Calculated properties

* tetragonal MnCu2Zn (P4/mmm): HSE12s net magnetization 0.00 Bohr magnetons per atom
* tetragonal K2NaSnOF5 (I4mm): HSE06 mean atomic volume 16.0 Å^3/atom
* PtS (F-43m): PBEsol mean atomic volume 19.0 Å^3/atom; vs experimental value: PtS (P42/mmc): volume = 18.36 Å³/atom (diffraction)
* TaNb3Co2Si4 (Cm): GAM calculated bandgap energy 0.00 eV
* TiFe4In (F-43m), +0.8% biaxial strain in the (111) plane: PBEsol (remark: doubtful) mean atomic volume 12.9 Å^3/atom
* trigonal Ba3MgTa2Se9 (P-3m1): HSE06 density ρ 6.131 g/cc, nearest-neighbor distance averaged over all atoms 2.719 Å, cell length a 7.236 Å, unit-cell parameter c 9.011 Å, average distance from the Se site to its 2 nearest neighbors 2.576 Å
* cubic RuPt3 (Pm-3m): r2SCAN mean atomic volume 14.9 Å^3/atom
* In3Ga4SbAs6 (Cm): GFN1-xTB (tight binding) mean atomic volume 25.1 Å^3/atom
* trigonal Tl3ErV2O8 (P-3m1): r2SCAN (remark: doubtful) orientationally averaged effective hole mass (harmonic average) 1.139 mₑ
* PbO (P63mc): ωB97X (remark: doubtful: it includes the strain energy of another functional's geometry) ΔE (vs. P4/nmm phase) 288.3 meV per atom
* tetragonal Ba2AgCd4Al3 (P-4m2): HSE06 mean atomic volume 26.5 Å^3/atom
* monoclinic Ni2Pd8Ga (C2/m), FM ordering: PBEsol cell length a 13.59 Å, b-axis lattice constant 3.868 Å, unit-cell parameter c 5.994 Å, density ρ 11.36 g/cc, nearest-neighbor distance averaged over all atoms 2.612 Å, β (conventional cell) 105.6 °